Computed values

MS1 predicts that AlVO4 [C2/m] has an enthalpy of formation of -2.73 eV atom⁻¹.
HSE predicts that ClScSe [F-43m] has an enthalpy of formation of -1.77 eV atom⁻¹.
GGA-PBEsol gives CuGaTe2 [R-3m] a ρ0λ within the basal plane of 9.458 10⁻¹⁶ Ω m² and a ρ0λ along c of 9.271 10⁻¹⁶ Ω m².
GAM gives Mg2Cd4SeTe5 [P3m1] an elastic modulus C13 of 18.84 GPa, an elastic modulus C33 of 55.35 GPa, an elastic modulus C44 of 11.67 GPa, an isotropic Poisson ratio (VRH) of 0.312, an isotropic aggregate VP of 3.236 km/s and a transverse sound velocity vt of the polycrystalline aggregate of 1.691 km/s.
GGA-PBEsol predicts that Fr2PIBr4 [I4mm] has an elastic modulus C33 of 15.57 GPa, an elastic modulus C44 of 7.50 GPa, a highest phonon frequency at q = 0 for the cell used in the calculation of 327.2 cm^-1, a ΔH_mix relative to Fr2PBr5 (I4mm) and Fr2PI5 (I4mm) of 4.250 meV/atom, an isotropic Poisson ratio (VRH) of 0.269 and an isotropic aggregate VP of 1.946 km/s.
r²SCAN gives In4NiPd3 [Im-3m] an enthalpy of formation of -0.43 eV atom⁻¹.
PET-OMat-S (machine-learned potential) gives Al4Ni3Pt [Pmmm] (remark: without LO-TO splitting) a highest optical phonon frequency at Γ of 347 cm^-1.
WC gives Ru5PdSi4 [P4/mmm] (on the lattice of Ru5GeSi4) a DOS near EF (about ±0.2 eV) of 0.685 states/eV per atom.
BEEF-vdW predicts that CN2V3 [Ima2] (on the lattice of Ta3CN2) has a DOS near EF (about ±0.4 eV) of 0.469 states/eV per atom.
mTASK predicts that HNSr2 [P-3m1] has a calculated min. direct gap of 3.981 eV.
r²SCAN predicts that Ge7Si3Sn2 [P3m1] has an enthalpy of formation of 0.09 eV atom⁻¹.
r2SCAN+SOC predicts that N3NbTaV [P-6] has an average volume per atom of 10.6 Å^3/atom.
r2SCAN+D3(BJ) gives NbS3TeZr [P3m1] a DOS near EF (about ±0.2 eV) of 0.524 states/eV per atom, a Voigt–Reuss–Hill shear modulus of 27.06 GPa, an aggregate Young's modulus Y (VRH) of 65.93 GPa, an elastic modulus C11 of 134.9 GPa, an elastic modulus C12 of 28.60 GPa and an elastic modulus C13 of 8.90 GPa.
MS-PBEl predicts that L21 Co2FeGe (-1.2% uniaxial strain along [110]) has a magnetization M of 1.50 μ_B/atom. Experimentally, unstrained Co2FeGe (Fm-3m) has a saturation moment per atom of 1.525 μB (polycrystal, magnetometry).
vdW-DF-C09 gives Au2LuO6Sc [P2/m] (remark: doubtful: it includes the strain energy of another functional's geometry) an enthalpy of formation of -1.92 eV atom⁻¹.
WC predicts that Ga2GeMg [P4/mmm] has a frequency of the lowest Γ-point optical mode (negative values denote imaginary frequencies) of 71.03 cm^-1.
OFR2 predicts that HfMoN3Zr [P6_3mc] has a DOS near EF (about ±0.4 eV) of 0.465 states/eV per atom.
TASK gives Na6OTe2 [P-3m1] a me* of 0.33 m0.
r²SCAN predicts that Nb2Cu [P4/nmm] has an electrical resistivity at 300 K of 26.0 micro-ohm cm.
TPSS predicts that N4NbTiV2 [P3m1] has a DOS near EF (about ±0.2 eV) of 0.482 states/eV per atom.
GGA-PBEsol gives BaHfO6Pb2 [P4mm] an enthalpy of formation of -2.14 eV atom⁻¹.
WC predicts that AlN [Fm-3m] (+1% biaxial strain in the (001) plane) has an average volume per atom of 8.4 Å^3/atom. In the lab, unstrained AlN (P63mc) shows a volume of 10.43 Å³/atom (diffraction).
rMS-RPBEl predicts that Hf2MoPt [Fm-3m] has an average volume per atom of 17.6 Å^3/atom.
r²SCAN predicts that Ba2ZnTe2F2 [P-4m2] has an enthalpy of formation of -2.56 eV atom⁻¹.
PET-OMat-S (machine-learned potential) predicts that MoSi4W [P4/nmm] has an enthalpy of formation of -0.41 eV atom⁻¹.
GGA-PBEsol gives AsBi3Hg2Sn2 [C2] an enthalpy of formation of 0.09 eV atom⁻¹.
GGA-PBEsol predicts that Ga4InP4Sb [R3m] (+2.25% shear strain between [11-20] and [1-100]) has a frequency of the lowest Γ-point optical mode (negative values denote imaginary frequencies) of 36.35 cm^-1.
revTPSS gives BeSb2Sr2 [Cmc2_1] (remark: doubtful: it includes the strain energy of another functional's geometry) an enthalpy of formation of -0.73 eV atom⁻¹.
GGA-PBEsol predicts that AgBaGa3 [I-4m2] (on the lattice of BaMgGa3) has a frequency of the lowest Γ-point optical mode (negative values denote imaginary frequencies) of 50.30 cm^-1.
r²SCAN predicts that Cd2Cs2SSe2 [C2/m] has an average volume per atom of 33.9 Å^3/atom.
HSE gives AgAu2InSb [P3m1] (remark: doubtful: it relaxed to a cell whose proportions differ from the given one's by over 8%) an enthalpy of formation of -0.03 eV atom⁻¹.
MACE-MPA-0 (machine-learned potential) predicts that C4Si3Ta [P3m1] has a Voigt–Reuss–Hill shear modulus of 105.0 GPa, an aggregate Young's modulus Y (VRH) of 267.9 GPa, an elastic modulus C11 of 359.2 GPa, an elastic modulus C12 of 121.1 GPa, an elastic modulus C13 of 103.8 GPa and an elastic modulus C33 of 417.9 GPa.